Computed values

Within PBEsol, TiZn<sub>6</sub>O<sub>8</sub> (Fm-3m) (+1.5% uniaxial strain along [111]) is found to have a theoretical smallest direct gap of 1.384 eV. RbCsGeBr<sub>4</sub> (I4mm) (+1% biaxial strain in the (110) plane) was studied in HSE06, where its theoretical smallest direct gap equals 1.715 eV. rhombohedral NbKO<sub>3</sub> (R3m) (+4.5% uniaxial strain along [11-20], other dimensions held) was studied in LDA (remark: doubtful), where its theoretical smallest direct gap equals 2.882 eV. Within rSCAN, hexagonal CsIrS₂ (P6₃/mmc) is found to have a theoretical smallest direct gap of 1.608 eV. Within DD-RSH-CAM+SOC, NbLaBa<sub>2</sub>O<sub>6</sub> (C2/m) is found to have a theoretical smallest direct gap of 5.856 eV. Zn<sub>2</sub>SnMg<sub>2</sub>Te<sub>5</sub> (Imm2) was studied in TASK, where its theoretical smallest direct gap equals 2.267 eV. Within optB86b-vdW, GaCsTe<sub>2</sub> (C2/c) is found to have a theoretical smallest direct gap of 1.603 eV. In<sub>2</sub>Zn<sub>2</sub>Ag<sub>2</sub>TeSe<sub>5</sub> (P1) was studied in HSE06, where its theoretical smallest direct gap equals 0.952 eV. Within r²SCAN, TaLuSe<sub>4</sub> (P2/c) (-1% uniaxial strain along [010]) is found to have a theoretical smallest direct gap of 0.874 eV. BiKS<sub>2</sub> (P-3m1) was studied in HSE06, where its theoretical smallest direct gap equals 2.459 eV. Measurements on BiKS2 (alloy, Fm-3m) find a band gap of 1.23 eV (diffuse reflectance). Sn<sub>2</sub>ZnHgSb<sub>4</sub> (I-4) (at 4.5 GPa) was studied in HSE06, where its theoretical smallest direct gap equals 0.371 eV. Within HSE06, Bi<sub>2</sub>KCsO<sub>4</sub> (C2) is found to have a theoretical smallest direct gap of 3.196 eV. Within HSE06, Al<sub>3</sub>InP<sub>2</sub>Sb<sub>2</sub> (Cmm2) is found to have a theoretical smallest direct gap of 1.119 eV. Mg<sub>5</sub>CaP<sub>4</sub> (P-3m1) (+1.6% biaxial strain in the (0001) plane) was studied in DD-r2SCANH, where its theoretical smallest direct gap equals 3.022 eV. GeO<sub>2</sub> (I4<sub>1</sub>/amd) was studied in HISS, where its theoretical smallest direct gap equals 6.831 eV. In experiments on GeO2 (rutile, P42/mnm), the band gap is 4.6 eV. MgSbO<sub>2</sub>F (P2<sub>1</sub>/m) was studied in MS-PBEl, where its theoretical smallest direct gap equals 3.857 eV. Within GW (G0W0@r2SCAN), AlGaN<sub>2</sub> (P-4m2) (-0.8% biaxial strain in the (001) plane) (remark: doubtful: the differences between the cells may be largely numerical noise or rounding) is found to have a theoretical smallest direct gap of 4.480 eV. SnCaCu<sub>2</sub>SSe<sub>3</sub> (Cm) was studied in TASK, where its theoretical smallest direct gap equals 1.179 eV. Within HSE06, SnCaF<sub>6</sub> (Fm-3m) is found to have a theoretical smallest direct gap of 8.088 eV. Within evGW@r2SCAN, K<sub>4</sub>SeTe (P4/mmm) is found to have a theoretical smallest direct gap of 4.446 eV. GaBr2I (P-1) (at 8 GPa) was studied in HSE06+D3, where its theoretical smallest direct gap equals 3.470 eV. Within HSE06, ZnBeSeTe (Pmm2) (+1.5% uniaxial strain along [001], other dimensions held) is found to have a theoretical smallest direct gap of 2.307 eV. Within SCAN0, TiNa<sub>2</sub>F<sub>6</sub> (P-31m) is found to have a theoretical smallest direct gap of 8.374 eV. Al<sub>5</sub>PAsSb<sub>3</sub> (Imm2) (at 1 GPa) was studied in HSE06, where its theoretical smallest direct gap equals 1.536 eV. monoclinic NiP<sub>2</sub> (+3% biaxial strain in the (010) plane) was studied in LDA, where its theoretical smallest direct gap equals 0.456 eV. Experimentally, unstrained NiP2 (C2/c) has an optical gap of 0.73 eV (298 K). Ge<sub>5</sub>S<sub>3</sub>Te<sub>2</sub> (C2/m) was studied in HISS+SOC, where its theoretical smallest direct gap equals 0.702 eV. Mg<sub>4</sub>BeSSe<sub>4</sub> (R3m) was studied in r2SCAN+D4+SOC, where its theoretical smallest direct gap equals 3.203 eV. Cd<sub>2</sub>ZnSe<sub>3</sub> (P3m1) (-2% uniaxial strain along [0001]) was studied in PBEsol, where its theoretical smallest direct gap equals 0.611 eV. Experimentally, unstrained Cd2ZnSe3 (alloy, P63mc) has a band gap of 1.99 eV (295 K, photoluminescence). Within HSE06, GaNaH<sub>4</sub> (Cmcm) is found to have a theoretical smallest direct gap of 6.217 eV. Ba<sub>4</sub>SbTe<sub>2</sub>Cl (I4/mmm) (on the lattice of Sr4SbTe2Cl) was studied in r²SCAN, where its theoretical smallest direct gap equals 0.371 eV. Within mTASK, Ge<sub>3</sub>O<sub>4</sub> (P2<sub>1</sub>/c) (+1.5% uniaxial strain along [001], other dimensions held) is found to have a theoretical smallest direct gap of 3.816 eV. Within HSE06, MgSO<sub>4</sub> (I-4) (-0.5% uniaxial strain along [001]) is found to have a theoretical smallest direct gap of 7.437 eV, a strain energy of -0.023 meV atom⁻¹ and a uniaxial stress (+ tensile, − compressive) of -0.130 GPa.